Computed values

F7GaMnSr [C2, monoclinic] | DFT-r2SCAN | magnetic moment per atom: 0.00 Bohr magnetons per atom
WTi [Imma], on the lattice of WMo | DFT-PBE | avg. NN distance r_NN: 2.689 Å | mean Ti-site bond distance (CN = 8): 2.779 Å
Al3InO6 [Cm, monoclinic], using the InGa3O6 cell parameters | DFT-PBEsol | harmonic mean of the directional hole effective masses: 5.697 mₑ
GeSi3 [R3m, rhombohedral], pressurized to 0.5 GPa | Tersoff (force field) | softest optical mode frequency at q = 0 (negative if unstable): 144.2 cm^-1
SnPbZr2O6 [P4/mmm] | DFT-PBE | softest optical mode frequency at q = 0 (negative if unstable): -157.3 cm^-1 | ε_∞ (isotropic average): 7.219 | mean long-wavelength refractive index: 2.687 | optical anisotropy Δn (n_e − n_o): 0.002
Al5Co3 [Im-3m, cubic] | DFT-PBEsol | E_f: -0.36 eV per atom
As4F3N3 [C2/m, monoclinic] | PBE+rVV10L (remark: doubtful: it includes the strain energy of another functional's geometry) | E_f: -0.38 eV per atom
FeIrMn2 [Fm-3m, cubic], +1% strain along the [001] axis, no transverse cell relaxation | DFT-PBE | magnetic moment per atom: 1.76 Bohr magnetons per atom
WAsBr, sheet, +1% biaxial strain in its plane | DFT-PBEsol | strain-induced change in total energy: 2.105 meV/atom | average in-plane stress (tensile positive): 1.120 N/m
AlAs3Ga2 [P3m1, trigonal] | DFT (LDA) (remark: doubtful) | electron effective mass m*: 0.08 mₑ
delafossite silver indium oxide [R-3m, rhombohedral] | HSE03 | theoretical min. direct gap: 2.329 eV [expt.: smallest direct gap 3.0 eV (3-layer polytype, powder, diffuse reflectance)]
Co4GeSi3 [R3, rhombohedral], ε_biax = -1.5% in the (0001) plane | DFT-PBEsol | strain-induced change in total energy: 6.492 meV/atom | average in-plane stress (σ_xx + σ_yy)/2 (tensile > 0): -6.539 GPa